Computed values

* CdI2-type hafnium disulfide, substitutional chlorine impurity at the sulfur site, -3% biaxial strain in the (0001) plane, 1/18 doping: PBE+D3(BJ) computed largest gap near EF 0.687 eV, computed energy gap between occupied and unoccupied states 0.000 eV; vs expt.: undoped HfS2 (1T octahedral layered, P-3m1): band gap = 1.96 eV
* Ba2TiSnO6 [Fm-3m], neutral oxygen vacancy, 30-atom supercell: r²SCAN computed largest gap near EF 2.059 eV, computed energy gap between occupied and unoccupied states 2.059 eV
* ilmenite-type ZnGeO3 [R-3]: PBE computed largest gap near EF 2.511 eV, computed energy gap between occupied and unoccupied states 2.511 eV
* W2Mo2S5Se3 [P3m1], Cl substituting for S (site 4 of 5), 1 in 15: r2SCAN+rVV10 computed largest gap near EF 0.722 eV, computed energy gap between occupied and unoccupied states 0.000 eV
* inverse spinel magnesium gallate [Imma], neutral oxygen vacancy (next to 3 Ga and 1 Mg), 28-atom supercell: r2SCAN+D3(BJ) computed largest gap near EF 1.869 eV, computed energy gap between occupied and unoccupied states 1.869 eV
* Ga2AlAs3 [Pm]: rSCAN computed largest gap near EF 1.345 eV, computed energy gap between occupied and unoccupied states 1.345 eV
* Li2SnWO6 [R3], neutral W vacancy, 40-atom cell: HSE06@PBE (remark: doubtful) computed largest gap near EF 1.636 eV
* 6H-silicon carbide, substitutional phosphorus impurity at the silicon site (site 3 of 3), 4.17% P-doped: PBEsol+D3(BJ) computed largest gap near EF 1.664 eV, computed energy gap between occupied and unoccupied states 0.000 eV; vs expt.: undoped SiC (6H, P63mc): band gap = 3.02 eV (low temperature)
* MnZnS2 [Cm], neutral zinc self-interstitial, 32-atom supercell: PBE0 computed largest gap near EF 1.603 eV, computed energy gap between occupied and unoccupied states 0.792 eV, cell spin magnetic moment 2 μB, max. atomic spin moment ms 4.413 μB
* NbO2 [I41/a], V substituting for Nb, 1 in 8: AM05 (remark: doubtful: the moment doesn't fit the electron count, so bands are partly filled on this k-mesh) computed largest gap near EF 1.437 eV, computed energy gap between occupied and unoccupied states 0.000 eV; vs expt.: NbO2 (distorted rutile (tetragonal), I41/a): band gap = 0.76 eV (film, 300 K, spectroscopic ellipsometry and absorption spectroscopy)
* GeSi5 [I-4m2], B substituting for Si (site 2 of 3), 1 in 25: LAK computed largest gap near EF 1.036 eV, computed energy gap between occupied and unoccupied states 0.000 eV
* Mg2ZnO3 [P-3m1]: HSE06@PBE computed largest gap near EF 4.992 eV, computed energy gap between occupied and unoccupied states 4.992 eV